WC predicts that orthorhombic ordered Hf0.5Ti0.5Si in Pmc21, orthorhombic has a mean density of states in a window of roughly ±0.2 eV centred on E_F of 0.271 states/eV per atom.
PBE gives a sheet of Sn2SiGeSe8 (+4.8% biaxial strain in its plane) (remark: doubtful: the gap is so narrow that the bands may be inverted) a harmonic average of the effective mass of holes over crystal directions of 0.551 mₑ.
TPSS gives orthorhombic ordered TiSi0.5Ge0.5O4 in Immm, orthorhombic ((001)-plane biaxial strain: +1.5%, cell clamped out of plane) a theoretical E_g^dir of 1.245 eV.
r2SCAN predicts that Rb3VO3 in P21/c has a theoretical E_CBM − E_VBM over the mesh k-points only (may exceed the true E_g, taken as 0 if below 0.1 eV) of 0.44 eV.
rSCAN predicts that olivine lithium iron arsenate in Pnma, orthorhombic (remark: not the ground state) has a net magnetic moment μ of 0.57 μ_B/atom.
SevenNet-l3i5 (machine-learned potential) gives hexagonal ordered Ge0.75Sn0.25 in P63mc, hexagonal an average volume per atom of 26.4 A^3/atom.
MACE-MPA-0 (machine-learned potential) predicts that rhombohedral ordered HgSe0.2Te0.8 in R3m, rhombohedral (remark: without LO-TO splitting) has a maximum zone-center phonon frequency (no LO-TO splitting) of 147 1/cm.
revPBE predicts that orthorhombic GaBNSb in Pmm2, orthorhombic (under 3 GPa) has a theoretical band gap of 0.00 eV.
PW91 gives monoclinic MnZnS2 in Cm, monoclinic (+0.75% (010) biaxial strain) a net magnetic moment μ of 0.00 μ_B/atom.
PW91 predicts that a freestanding sheet of GST124 has a theoretical band gap of 0.31 eV.
vdW-DF2 gives CdMnTe2 in Cm an average volume per atom of 36.5 A^3/atom.
PBE predicts that hexagonal titanium in P6/mmm, hexagonal (-1.6% (11-20) biaxial strain) has an average volume per atom of 16.8 A^3/atom. When unstrained Ti (P63/mmc) is measured, the volume is 17.66 Å³/atom (diffraction).
PBEsol predicts that trigonal FeMo2 in P-3m1, trigonal (P-3m1-ordered, unlike-pair fraction 42%) has a ΔE_f of 0.12 eV atom⁻¹.
PBEsol gives cubic aluminum in Fm-3m, cubic an elastic stiffness constant C44 of 37.89 GPa, a Poisson's ratio (Hill) of 0.321, a longitudinal acoustic velocity (polycrystalline average) of 6.801 km s⁻¹, a transverse sound velocity v_t of the polycrystalline aggregate of 3.495 km s⁻¹ and a θ_D^el of 460.7 K. As measured, it has a C44 of 28 GPa (single crystal, 300 K), a Poisson's ratio of 0.35 (fcc), a longitudinal speed of sound of 6.4 km/s (isotropic material), a transverse speed of sound of 3.04 km/s (approximate) and a Debye temperature of 390 K (fcc, calorimetric).
PBE predicts that monoclinic ScGa5N6 in Cm, monoclinic has a mean Sc-site bond distance (CN = 4) of 2.072 Å.
LDA gives monoclinic NiCu in C2/m, monoclinic a net magnetic moment μ of 0.08 μ_B/atom.